Computed values

In the lab, SrO (Fm-3m) shows a volume of 17.18 Å³/atom (diffraction). According to BEEF-vdW, rock salt SrO has a mean atomic volume of 18 Å³/atom.
According to GGA-PBE, RuIn₃ (P4₂/mnm) has a mean atomic volume of 23 Å³/atom.
In experiments on HfRh (Pm-3m), the volume is 16.80 Å³/atom (diffraction). At the PET-MAD (a learned potential that was trained on r2SCAN), at its own relaxed structure and not DFT's level, HfRh (Pm-3m) shows a mean atomic volume of 17 Å³/atom.
As measured, ZrSi (Pnma) has a volume of 17.41 Å³/atom (diffraction). According to revPBE+D3, α-ZrSi (Pnma) has a mean atomic volume of 17 Å³/atom.
Measurements on PbMoO4 (I41/a) find a volume of 14.88 Å³/atom (diffraction). According to PBE0, wulfenite (PbMoO4) (I41/a) has a mean atomic volume of 15 Å³/atom.
Measurements on NiS2 (Pa-3) find a volume of 15.24 Å³/atom (135 K, diffraction). At the rev-vdW-DF2 level, pyrite-type NiS₂ shows a mean atomic volume of 15 Å³/atom.
When Ni2VGa (Fm-3m) is measured, the volume is 12.23 Å³/atom (diffraction). According to AM05, L21 Ni₂VGa has a mean atomic volume of 12 Å³/atom.
Experimentally, Cs2In2(Te4O10)(TeO3)2 (P-1) has a volume of 17.95 Å³/atom (298 K, diffraction). According to r2SCAN+rVV10, Cs2In2(Te4O10)(TeO3)2 (P-1) has a mean atomic volume of 18 Å³/atom.
As measured, Cs2Ba3(P2O7)2 (P212121) has a volume of 17.60 Å³/atom (296 K, diffraction). At the r2SCAN+D4 level, Cs₂Ba₃(P₂O₇)₂ (P2₁2₁2₁) shows a mean atomic volume of 18 Å³/atom.
As measured, ZrCo (Pm-3m) has a volume of 16.29 Å³/atom (diffraction). At the r2SCAN+D4 level, CsCl-type ZrCo shows a mean atomic volume of 16 Å³/atom.
According to r2SCAN+rVV10, Pd₂In₃ (P3̄m1) has a mean atomic volume of 20 Å³/atom.
When FeGa3 (P42/mnm) is measured, the volume is 16.12 Å³/atom (diffraction). According to GGA-PBE, FeGa3 (P42/mnm) has a mean atomic volume of 16 Å³/atom.
Measurements on NbAu2 (P6/mmm) find a volume of 16.69 Å³/atom (diffraction). At the rev-vdW-DF2 level, NbAu₂ (P6/mmm) shows a mean atomic volume of 17 Å³/atom.
When LaC2 (I4/mmm) is measured, the volume is 16.95 Å³/atom (diffraction). According to rVV10, tetragonal LaC₂ (I4/mmm) has a mean atomic volume of 17 Å³/atom.
In experiments on Yb (P63/mmc), the volume is 41.63 Å³/atom (diffraction). At the BEEF-vdW level, Yb (Fm-3m) shows a mean atomic volume of 37 Å³/atom.
According to vdW-DF-cx, Cr₂GeC MAX phase has a mean atomic volume of 11 Å³/atom.
When Ni4B3 (Pnma) is measured, the volume is 8.36 Å³/atom (diffraction). At the r2SCANh level, Ni₄B₃ (Pnma) shows a mean atomic volume of 8 Å³/atom.
At the GGA-PBEsol level, Ag₂WO₄ (Pnn2) shows a mean atomic volume of 13 Å³/atom.
In the lab, LuN (Fm-3m) shows a volume of 13.53 Å³/atom (diffraction). At the HSEsol level, LuN (Fm3̄m) shows a mean atomic volume of 13 Å³/atom.
In the lab, Na2In2SiS6 (Cc) shows a volume of 24.43 Å³/atom (293 K, diffraction). According to r2SCANh, Na2In2SiS6 (Cc) has a mean atomic volume of 25 Å³/atom.
When PdSe2 (Pbca) is measured, the volume is 21.20 Å³/atom (diffraction). At the r2SCAN+D3 level, orthorhombic PdSe₂ shows a mean atomic volume of 22 Å³/atom.
According to revPBE+D3, FeGe(OH)6 (P1) (remark: D3 may have made this false) has a mean atomic volume of 8 Å³/atom.
In the lab, Cd12Ge17B8O58 (P-4) shows a volume of 11.02 Å³/atom (293 K, diffraction). At the HSE06+D3 level, Cd12Ge17B8O58 (P-4) shows a mean atomic volume of 11 Å³/atom.
Experiment gives CdIn2Te4 (I-4) a volume of 34.10 Å³/atom (diffraction). According to r2SCAN+D3, defect chalcopyrite CdIn₂Te₄ has a mean atomic volume of 35 Å³/atom.